{"formula": "ordered WS0.75Se1.25", "sg": "P3m1, No. 156", "xc": "r²SCAN+rVV10+SOC", "energy of formation [eV per atom]": -0.72}
{"formula": "β-WB", "sg": "Cmcm", "xc": "PET-OMAD-S (machine-learned potential)", "volume [Å³ per atom]": 10.3, "measured": "WB (I41/amd): volume 10.27 Å³/atom (diffraction)"}
{"formula": "FePd5", "sg": "P-62m, No. 189", "xc": "WC", "net moment [μB per atom]": 0.81}
{"formula": "ordered CdSe0.75Te0.25", "sg": "Pm, No. 6", "xc": "PET-OMat-S+D3(BJ) (machine-learned potential)", "energy of formation [eV per atom]": -0.49}